Simulation summary

Crystal; Symmetry; Case; Method; Calculated energy gap [eV]; experiment
Al2 Mg2 S3 Te2; Imm2; -; DFT-HSE06; 2.81; -
F4 Mo1 Na1; I4_1md; -; DFT-r2SCAN; 2.84; -
CsInBr2; Pmc21; -; DFT-HSE06; 3.44; -
K1 Na1 Se1; P-62m; -; DFT-HSE06; 2.70; -
Cs2HfF6; Fm-3m; -; DFT-HSE06; 9.20; -
dolomite-type BaTi(BO3)2; -; -; DFT-r2SCAN; 2.89; -
Hf3 Sb3 Sn1 Zr2; Cmcm; -; DFT-r2SCAN; 0.00; -
O2 Rb1 Sc1; P6_3/mmc; -; r2SCAN+rVV10; 3.98; -
Te3 Tl2; Cc; -; DFT-HSE06; 0.87; Te3 Tl2 (C2/c): band gap = 0.7 eV
As3 K1 Ni3 Zn1; Cmcm; nonmagnetic calculation; r2SCAN+rVV10; 0.00; -
O2 Zr15; P-3; -; DFT-PBEsol; 0.00; -
rock-salt YbO; -; -; DFT-PBE; 0.00; YbO (Fm-3m): band gap = 0.25 eV (film, optical absorption)
Ga1 O6 Sb1 Sr2; R-3; -; DFT-r2SCAN; 2.27; Ga1 O6 Sb1 Sr2 (B-site ordered tetragonal double perovskite, I4/m): band gap = 3.83 eV (powder, 300 K, diffuse reflectance)
Mg1 S4 Sn1 Tl2; I-42m; -; DFT-HSE06; 1.45; -
Na2 Nb1 O6 Ta1; R3; start: r²SCAN; GW (G₀W₀@r2SCAN); 6.57; -
EuAcBe2Si2; P63/mmc; -; DFT-r2SCAN; 0.00; -
Al3 B4 Be2; P-3m1; -; DFT-r2SCAN; 0.00; -
O6 Rb1 Ta1 Te1; Imma; -; an optimally tuned hybrid with spin-orbit coupling; 4.92; -
Ag2TiBr6; P-31m; -; r2SCAN+rVV10; 0.82; -
Br3 I1 Ti2; Pmn2_1; -; r2SCAN+rVV10; 0.77; -
Ca1 Cu1 N1; P4_2/mmc; -; r2SCANh; 1.19; -
Bi1 I1 O2 Pb1; P4/mmm; -; DFT-HSE06; 1.86; Bi1 I1 O2 Pb1 (alloy, I4/mmm): band gap = 2.39 eV (optical absorption edge)
Br6 Cs2 Li1 Sc1; P-3m1; -; DFT-HSE06; 4.50; -
Br1 Hg1 I1; Pnma; -; rev-vdW-DF2; 1.74; Br1 Hg1 I1 (alloy, Cmc21): band gap = 2.7 eV (approximate absorption edge from UV-vis diffuse reflectance)